According to HSE06+D3, C4O2Se4 (No. 14) has a calculated minimum vertical band gap of 3.523 eV.
According to HSE06, Pt5GeP (No. 123) (on the lattice of Pt5SnP) has a calculated Eg of 0.0 eV.
According to WC, the Co-Ag-Al compound Co2AgAl4 (No. 166) (spins alternating (11-20) planes) (remark: doubtful: it includes the strain energy of another functional's geometry) has an energy relative to the ferromagnetically initialized state of 14.23 meV per Co atom.
According to PBEsol+DMFT, Mo5S6 (P-31c) has a maximum long-time d-shell magnetic moment in the paramagnetic phase of 0.146 μ_B, a largest unscreened (instantaneous) d-shell local moment of 1.732 μ_B and a QP mass enhancement of 1.133.
At the r2SCAN level, the Zr-Rh-Fe-Al compound Zr3RhFe2Al3 (No. 189) shows an average DOS within approximately ±0.2 eV of the Fermi level of 0.721 states/eV per atom, a GH of 58.01 GPa, a Hill-averaged Young's modulus of 154.5 GPa, an elastic stiffness constant C11 of 224.9 GPa, an elastic stiffness constant C12 of 104.2 GPa and an elastic stiffness constant C13 of 135.1 GPa.
At the HSE12s level, the W-Re compound W8Re (No. 139) shows a V/N of 16 Å³/atom.
At the HSE06 level, the cesium potassium indium bromide CsK2InBr4 (No. 139) shows a lattice constant a of 6.901 angstrom, a unit cell dimension c of 13.70 angstrom, a mass per unit volume of 3.286 g/cc, a mean nearest-neighbor separation of 3.369 angstrom, a distance from potassium to the closest atom in its first coordination shell of 3.425 angstrom and a maximum first-shell K–neighbour separation r_max of 3.454 angstrom.
According to r2SCAN, the tantalum vanadium molybdenum oxide TaV2MoO6 (No. 146) (-1.6% biaxial strain in the (0001) plane) (remark: doubtful) has an average DOS within approximately ±0.2 eV of the Fermi level of 0.408 states/eV per atom, a spin polarisation in the vicinity of the Fermi level of 99.90 %, a highest spin magnetic moment among all atomic sites of 1.888 μ_B, an E_strain of -12.61 meV atom⁻¹ and an average in-plane stress (σxx + σyy)/2 (tensile > 0) of -2.918 GPa.
According to GW (G0W0 from r²SCAN), Ta3NbO10 (Cm) (-0.8% biaxial strain in the (001) plane) has a calculated Eg of 3.5 eV.
According to PBEsol+DMFT, VPdCoNi (Pmmm) has a maximum long-time d-shell magnetic moment in the paramagnetic phase of 0.347 μ_B, a largest unscreened (instantaneous) d-shell local moment of 1.942 μ_B and a QP mass enhancement of 1.470.
At the PET-OMat-S (machine-learned potential) level, the rubidium silver thallium selenide RbAg2TlSe2 (No. 164) (remark: without LO-TO splitting) shows a highest Γ-point phonon frequency of 140 cm-1.
According to PBEsol, SiO2 (C2/m) has a V/N of 19 Å³/atom. In the lab, it shows a volume of 18.43 Å³/atom (298 K, diffraction).